Calculated properties

Crystal & Symmetry & System & Theory & Remark & Calculated band gap [eV] & experiment \\
\hline
Ta3Pd intermetallic & Pm-3n, #223 & - & r2SCAN+rVV10 & - & 0.00 & - \\
magnesium indium gallium oxide Mg2In3GaO8 & R-3m, #166 & - & LDA & - & 1.98 & - \\
Cd2Be2STe3 & P-4m2, #115 & - & PBEsol+D3 & - & 0.91 & - \\
yttrium bismuth oxide Y6BiO12 & R-3, #148 & -3% biaxial strain parallel to (11-20) & PBEsol & - & 0.00 & - \\
Hg3SeTe2 & I-4m2 & - & HSE06 & - & 0.00 & - \\
MgNi intermetallic & R-3m, #166 & - & HSE06 & - & 0.00 & - \\
fluorite-type cobalt disilicide & Fm-3m, #225 & +2.25% shear deformation between [110] and [001] & HSE06 & - & 0.00 & - \\
dibismuth triselenide & P-421c, #114 & - & TASK & - & 1.73 & Bi2Se3 (trigonal layered, R-3m): band gap 0.2 eV (optical measurement) \\
InSe & Pnnm & on the lattice of InS & PBEsol+D3 & doubtful: it relaxed to a cell whose proportions differ from the given one's by over 8% & 0.00 & InSe (phase not stated): band gap 1.27 eV (single crystal, n-type, long-wavelength photoresponse cut-off, photocurrent spectrum cut-off) \\
SrCaMgAsBi & Cmc21 & on the lattice of SrCaMgAsSb & r2SCAN & - & 1.17 & - \\
TiIrCu intermetallic & Cmcm, #63 & - & AM05 & - & 0.00 & - \\
tetragonal yttrium(III) phosphate & - & - & revM11 & - & 13.79 & optical gap 8.55 eV (powder, 7 K, exciton peak in VUV luminescence excitation spectrum) \\
NBrCl & P-1, #2 & - & HSE06+D3 & - & 3.26 & - \\
PtTiTe3S & P3m1 & - & r2SCAN+D3(BJ) & - & 0.00 & - \\
VAsP & C2/m, #12 & lattice fixed to that of NbAsP & revTPSS & - & 0.00 & - \\
C2Cl4S2 & P21/c & - & evGW0@r2SCAN & - & 5.64 & - \\
Ge2SeTe & R3m, #160 & +3% biaxial strain in (0001), no Poisson relaxation & LDA (VWN) & - & 0.58 & - \\
Ti4Mg2CN & P-3m1, #164 & - & HSE12s & - & 0.00 & - \\
scandium tin telluride ScSnTe & P4/nmm, #129 & +1% biaxial strain in (001), no Poisson relaxation & HSE06 & - & 0.00 & - \\
Ga2In2Sb3As & P3m1, #156 & +3% biaxial strain in (0001), no Poisson relaxation & LDA & - & 0.00 & - \\
cesium sodium zinc phosphide CsNaZn2P2 & P4mm, #99 & - & HSE06 & - & 1.19 & - \\
ScGa2AlN4 & Cmmm & +3% biaxial strain in the (010) plane, other dimensions held & mBEEF & - & 0.45 & - \\
PdCaGeSi2 & I4mm, #107 & - & AM05 & - & 0.00 & - \\
Sr2AgAs & Fm-3m & - & r2SCAN & - & 0.24 & - \\
MgCaCs2I2Br4 & I4/mmm, #139 & - & PBEsol+D3 & - & 3.35 & - \\
Ta5Mo3 intermetallic & P4/mmm, #123 & - & r2SCAN & - & 0.00 & - \\
V2NSb & P63/mmc, #194 & lattice fixed to that of V2NAs & HISS+SOC & doubtful: it relaxed to a cell whose proportions differ from the given one's by over 8% & 0.00 & - \\
MnGaGe & P4/nmm & -2.4% uniaxial strain along [100], other dimensions held & AM05 & - & 0.00 & - \\
Ta & Im-3m & +1% uniaxial strain along [001] & BEEF-vdW & - & 0.00 & unstrained Ta (Im-3m): band gap 0 eV (a metal, no gap) \\
AlGaPAs & R3m, #160 & -2% uniaxial deformation along [0001] & r2SCAN & - & 1.50 & - \\
PbCu2Se2Te & Imm2, #44 & - & HSE06 & - & 0.00 & - \\
cadmium zinc tin oxide CdZn3SnO6 & R3m, #160 & - & LDA & - & 0.00 & - \\